[r2SCAN] Sr3Sn4 in Cmcm: bulk modulus = 37 GPa
[r2SCAN] TlTeI3 in P1: bulk modulus = 9 GPa
[r2SCAN+U+rVV10] alpha-anhydrous magnesium sulfate: bulk modulus = 81 GPa; vs lab value: bulk modulus 64.11 GPa (neutron powder diffraction to 6.4 GPa at room temperature)
[r2SCAN+rVV10] AgInGeS4 in I-4: bulk modulus = 36 GPa
[r2SCAN+rVV10] Zr2PSe2 in R-3m: bulk modulus = 50 GPa
[r2SCAN+U] Ba2Fe2As4O11 in I4/mcm: bulk modulus = 65 GPa
[r2SCAN+rVV10] La4Mn3RuSi4 in P-4m2: bulk modulus = 65 GPa
[r2SCAN] Sc7ZrN8 in Fm-3m: bulk modulus = 221 GPa
[r2SCAN+rVV10] orthorhombic silicon diarsenide: bulk modulus = 26 GPa
[r2SCAN+rVV10] Ca3Nb6O11 in P-3m1: bulk modulus = 177 GPa
[r2SCAN] DyGaO3 in Pnma: bulk modulus = 205 GPa
[PBEsol] SrAgBi in P63/mmc: bulk modulus = 42 GPa
[r2SCAN+rVV10] Y4TeS2 in R-3m: bulk modulus = 71 GPa
[r2SCAN] Sc6MoO12 in R-3: bulk modulus = 179 GPa
[r2SCAN+rVV10] TaFeSi in Pnma: bulk modulus = 200 GPa
[r2SCAN] Mg3Ga in Pm-3m: bulk modulus = 47 GPa